Calculated properties

1. monoclinic hafnium dioxide: AM05 (remark: doubtful: it includes the strain energy of another functional's geometry) formation energy from the elements -3.53 eV atom⁻¹ [experimental value: formation enthalpy = -1145 kJ/mol (298 K, Barin thermochemical tables)]
2. cubic ordered PbTe0.75Se0.25 (space group Pm-3m): DFT (PBEsol) formation energy from the elements -0.39 eV atom⁻¹
3. orthorhombic YSc2N3 (space group Immm): revPBE (remark: doubtful: it includes the strain energy of another functional's geometry) formation energy from the elements -1.88 eV atom⁻¹
4. tetragonal In2BAlN4 (space group I-4): r2SCAN meta-GGA formation energy from the elements -0.57 eV atom⁻¹
5. cubic Ge3As4 (space group P-43m): r2SCAN meta-GGA formation energy from the elements -0.01 eV atom⁻¹
6. monoclinic YAl4N5 (space group C2/m): PET-OMat-S (machine-learned potential) formation energy from the elements -1.22 eV atom⁻¹
7. HfSnSe2S2, sheet: PET-OMat-S (machine-learned potential) formation energy from the elements -0.87 eV atom⁻¹
8. tetragonal La2BiGaBr3 (space group P4/mmm): DFT (PBE) formation energy from the elements -1.05 eV atom⁻¹